With r2SCAN, we obtain for La2MnAgN [P4/mmm] an average atomic basin volume of lanthanum from Bader analysis of 23.0 Å^3, an average atomic basin volume of manganese from Bader analysis of 18.6 Å^3, an average atomic basin volume of silver from Bader analysis of 29.8 Å^3 and an average atomic basin volume of nitrogen from Bader analysis of 13.5 Å^3.

Calculations on C16 Zr2Ni [I4/mcm] with r2SCAN yield a mean atomic volume of 18 Å³ per atom. Measurements on Zr2Ni (I4/mcm) find a volume of 18.47 Å³/atom (diffraction).

With r2SCAN, we obtain for the 193Ir Mössbauer spectrum of Zr2IrSi2 [Immm] an Ir isomer shift relative to Ir metal of 0.39 mm/s.

With r2SCAN+U+rVV10, we obtain for Np2VCl8 [C2/m] a saturation magnetisation μ_0M_s of 0.21 T.